DFT-r2SCAN run on In2BSbAs2 in Imm2, +1% uniaxial strain along [100] finished: distance from arsenic to the furthest atom in its first coordination sphere = 2.609 Å, mean transverse strain ε_trans = -0.242 %
AM05 run on L12 CoPt₃, -1% biaxial strain in the (110) plane finished: density of states N(E) averaged over approximately EF ± 0.2 eV = 1.338 states/eV per atom, average electron speed at the Fermi level = 3.430 10⁵ m/s, spin polarization near the Fermi level = -40.03 %, maximum spin magnetic moment on a single atom = 1.873 Bohr magnetons, strain-induced change in total energy = 4.259 meV/atom, mean in-plane stress (negative in compression) = -4.820 GPa [experiment: unstrained CoPt3 (Pm-3m): ordered moment 1.64 μB (for Co, polarized neutron diffraction)]
DFT-r2SCAN run on MgZn₂O₃ in I4̄m2, +2% biaxial strain in the (110) plane finished: strain-induced change in total energy = 2.850 meV/atom, mean in-plane stress (negative in compression) = 2.252 GPa
SCAN run on NbLi7 in Fm-3m (remark: doubtful: it includes the strain energy of another functional's geometry) finished: formation energy from the elements = 0.46 eV per atom